Computed values

NbFe2Au8 (C2/m), on the lattice of NbFe2Pd8 by PBEsol => net magnetic moment 0.53 μB per atom
Fe2Pt (C2/m), at 9 GPa by LDA => net magnetic moment 1.84 μB per atom
Ge3Si2C (Cm) by PET-OMAD-S (machine-learned potential) => bulk modulus 101 GPa
B19 TiAu martensite, at 2.5 GPa by EAM (force field) => volume 17.6 Å³ per atom [expt.: TiAu (Pm-3m) at ambient pressure: volume 17.23 Å³/atom (diffraction)]
SrMg2AgSi (I4mm) by PBEsol+SOC => density of states within about 0.2 eV of the Fermi level 0.406 states/eV per atom
C32H22O2 (P2_1/c) by DD-r²SCANH => calculated band gap 3.06 eV
YO2 (P4_2/mnm) by r2SCAN => formation energy -2.74 eV per atom
K2MnCl4Br2 (I4/mmm), +2.4% uniaxial strain along [001] by N12 => net magnetic moment 0.33 μB per atom